{"compound": "HfTi2Ga", "space_group": "P4/mmm", "method": "DFT-PBEsol", "(ρλ)_ab [10⁻¹⁶ Ω m²]": 12.83, "ρλ along the c-axis [10⁻¹⁶ Ω m²]": 11.54, "Poisson's ratio from the Hill-averaged bulk and shear moduli": 0.269, "aggregate compressional wave velocity V_P [km s⁻¹]": 4.990, "polycrystalline transverse sound velocity [km s⁻¹]": 2.805, "Debye temperature from elastic constants [K]": 362.4}
{"compound": "Si2CN4", "space_group": "Aea2", "system": "uniaxial strain ε = -1.2% along [100]", "method": "HISS", "remark": "without LO-TO splitting", "highest phonon wavenumber at q = 0 (without LO–TO splitting) [1/cm]": 2395}
{"compound": "Ca2MgPAs", "space_group": "Cmc21", "method": "r²SCAN+D4", "calculated smallest direct gap [eV]": 1.896}
{"compound": "Au5Sn", "space_group": "P-1", "experiment": "Au5Sn (R32): band gap = 0 eV (a metal, no gap)", "method": "hybrid DFT (HSE06)", "calculated band-gap energy [eV]": 0.00}
{"compound": "BaMnRhP2", "space_group": "I-4m2", "method": "MS-B86bl", "V/N [A^3/atom]": 19.2}
{"compound": "Y2AgAu", "space_group": "Fm-3m", "method": "DFT (LDA)", "N(E) within ~0.4 eV of E_F [states/eV per atom]": 0.731, "mixing energy relative to YAg and YAu in the Pm-3m structure [meV atom⁻¹]": -7.501}
{"compound": "FrYSe2", "space_group": "R-3m", "system": "uniaxial strain ε = +0.8% along [11-20]", "method": "DFT (r2SCAN)", "calculated smallest direct gap [eV]": 2.635}
{"compound": "Ca2Au2AsP", "space_group": "P3m1", "method": "DFT-PBEsol", "Hill shear modulus [GPa]": 36.32, "Young's modulus (Voigt–Reuss–Hill average) [GPa]": 92.97, "elastic constant C11 [GPa]": 171.9, "elastic constant C12 [GPa]": 89.85, "elastic constant C13 [GPa]": 28.13, "elastic constant C33 [GPa]": 77.48}
{"compound": "YMgNS", "space_group": "R-3m", "method": "rVV10", "min. optical phonon freq. at Γ (imag. as negative) [1/cm]": 50.33}
{"compound": "Nb", "space_group": "Fddd", "system": "at 9 GPa", "experiment": "Nb (Im-3m) at ambient pressure: volume = 18.56 Å³/atom (diffraction)", "method": "MEAM (force field)", "remark": "doubtful: it relaxed to a cell whose proportions differ from the given one's by over 8%", "V/N [A^3/atom]": 17.2}
{"compound": "Hf3Mn2In", "space_group": "Cmmm", "method": "optPBE-vdW", "min. optical phonon freq. at Γ (imag. as negative) [1/cm]": 52.04}
{"compound": "CaAuSb", "space_group": "P6_3mc", "system": "uniaxial strain ε = +2.4% along [1-100]", "method": "DFT (r2SCAN)", "remark": "without LO-TO splitting", "highest phonon wavenumber at q = 0 (without LO–TO splitting) [1/cm]": 211}
{"compound": "Nb4C3", "space_group": "C2/m", "method": "DFT-PBEsol", "N(E) within ~0.2 eV of E_F [states/eV per atom]": 0.404}
{"compound": "SrHgC2O6", "space_group": "R-3", "method": "DFT-PBEsol", "min. optical phonon freq. at Γ (imag. as negative) [1/cm]": 39.36, "mean high-frequency relative permittivity": 3.435, "zero-frequency electronic refractive index (directional average)": 1.853, "birefringence n_∥ − n_⊥ relative to the optic axis": -0.298}
{"compound": "Sm3YO4Br4", "space_group": "I4mm", "method": "DFT-PBEsol", "ρ [g/cm^3]": 6.272, "mean nearest-neighbour distance [Å]": 2.544, "lattice parameter a [Å]": 5.468, "cell parameter along the c axis [Å]": 16.35, "avg. distance from Sm to its 4 NNs [Å]": 2.273, "avg. distance from Y to its 4 NNs [Å]": 2.217}
{"compound": "La2Rh2Au", "space_group": "P2/m", "method": "HISS", "calculated band-gap energy [eV]": 0.00}
{"compound": "Pb2Ti3O8", "space_group": "C2/m", "method": "MN15-L", "orientationally averaged effective hole mass (harmonic average) [mₑ]": 0.640}
{"compound": "Cs2MgI4", "space_group": "I4/mmm", "method": "DFT (LDA)", "mean high-frequency relative permittivity": 3.468, "zero-frequency electronic refractive index (directional average)": 1.862, "birefringence n_∥ − n_⊥ relative to the optic axis": -0.039}
{"compound": "MoP", "space_group": "P-6m2", "experiment": "volume = 14.35 Å³/atom (diffraction)", "method": "DFT (LDA)", "V/N [A^3/atom]": 13.9}
{"compound": "La2NiGa", "space_group": "P4/mmm", "method": "PBEsol+DMFT", "calculated band-gap energy [eV]": 0.00}
{"compound": "La2PtCu", "space_group": "Amm2", "method": "LAK", "calculated band-gap energy [eV]": 0.00}
{"compound": "MoNi", "space_group": "P4/mmm", "method": "r²SCAN+rVV10", "V/N [A^3/atom]": 12.8}
{"compound": "Mg3ZnCd2Cl6", "space_group": "C2/m", "method": "DFT (r2SCAN)", "remark": "doubtful: it relaxed to a cell whose proportions differ from the given one's by over 8%", "V/N [A^3/atom]": 27.0}
{"compound": "Ba2LaNbO6", "space_group": "I4/m", "system": "uniaxial strain ε = +1.6% along [100]", "method": "HSE06+BSE", "remark": "doubtful", "binding energy of the first direct exciton [eV]": 0.610, "n_BSE(589 nm)": 2.234}